Calculated properties

Compound, Space group, Theory, Remark, Formation energy per atom [eV atom⁻¹], experiment
tetragonal HfZrGa, No. 129, r²SCAN+SOC, doubtful: it includes the strain energy of another functional's geometry, -0.4, -
rhombohedral Ta2Mo2C3, No. 160, HSE06, -, -0.3, -
monoclinic AuSn, No. 11, AM05, doubtful: it includes the strain energy of another functional's geometry, -0.2, "AuSn (P63/mmc): formation enthalpy -30.51 kJ/mol (273 K, liquid-metal solution calorimetry)"
full-Heusler Co2MnSb, -, HSE06, -, -0.3, -
Hg5SeTe4, I-4m2, PBEsol, -, -0.2, -
Cd2Zn2SSe3, P3m1, PBEsol, -, -0.6, -
tetragonal CsRbPdH4, No. 118, PBEsol, -, -0.3, -
orthorhombic Ag3Y6Al2In, No. 71, HSE06, -, -0.5, -
VTa2Mo, P4/mmm, RPA@r²SCAN, doubtful: it includes the strain energy of another functional's geometry, -0.1, -
trigonal H2Hg2O3, No. 164, HSE06+D3(BJ), -, -0.5, -
rhombohedral SnMo3Se8, No. 148, PBEsol, -, -0.2, -
tetragonal Ba2Y2Li3Ag, No. 107, WC, doubtful: it includes the strain energy of another functional's geometry, 0.0, -
TaWMo2S8, P3m1, rVV10, -, -1.0, -
hexagonal ScTa2Zn6, No. 191, HSE06, doubtful: it includes the strain energy of another functional's geometry, -0.1, -
orthorhombic MgOsO4, No. 30, r²SCAN, doubtful, -1.7, -
SnNb2GaSb2, P-4m2, PBEsol, -, -0.3, -